First-principles data

According to GGA-PBE, AlMoCo6 (P-6m2, #187) (under biaxial strain of +0.8% in the (11-20) plane) has a mean atomic volume of 11.6 Å³/atom.

At the GFN1-xTB (tight binding) level, ZrTi3V2N6 (Pmm2) (+0.8% biaxial strain in the (001) plane) shows a mean atomic volume of 8.8 Å³/atom.

According to PET-MAD-S 1.6 (machine-learned potential), Hf2ZrTiO8 (P-4m2) has a mean atomic volume of 10.9 Å³/atom.

According to GGA-PBEsol, ordered SnS0.5Se0.5 (Pmm2, #25) has a mean atomic volume of 25.2 Å³/atom.

At the GGA-PBEsol level, Li8VO6 (R-3, #148) (under 9 GPa) shows a mean atomic volume of 7.5 Å³/atom.

According to r²SCAN+D3(BJ)-ATM, ordered GaP0.25As0.5Sb0.25 (Amm2, #38) has a mean atomic volume of 23.3 Å³/atom.

At the GGA-PBEsol level, NbMo5N6 (C2/m, #12) (-1.5% uniaxial deformation along [001]) shows a mean atomic volume of 9.8 Å³/atom.

According to r²SCAN, Sr4Fe4O11 (Cmmm) has a mean atomic volume of 12.1 Å³/atom. Experimentally, Sr4Fe4O11 (Cmmm) has a volume of 12.17 Å³/atom (diffraction).

According to r²SCAN, ZnPtO3 (Cmcm, #63) has a mean atomic volume of 10.3 Å³/atom.

At the LDA level, TaNbAsP (Imm2) shows a mean atomic volume of 16.1 Å³/atom.

According to GGA-PBEsol, K3TaBi2O9 (P4/mmm) has a mean atomic volume of 14.1 Å³/atom.

At the rigid-ion Morse (force field) level, ordered Ge0.5Si0.5O2 (Pmn2_1, #31) shows a mean atomic volume of 8.9 Å³/atom.

At the GGA-PBE level, ordered Ta2.5Nb0.5VC4 (P2/m, #10) (+0.5% uniaxial deformation along [100]) shows a mean atomic volume of 10.8 Å³/atom.

According to GGA-PBEsol, TiHf2NbO8 (Cmmm, #65) has a mean atomic volume of 11.7 Å³/atom.

At the r²SCAN level, ordered Zr0.5Ti0.5N (P-6m2, #187) shows a mean atomic volume of 10.8 Å³/atom.

At the GGA-PBEsol level, MnFe2PtNi12 (R-3m) shows a mean atomic volume of 11.0 Å³/atom.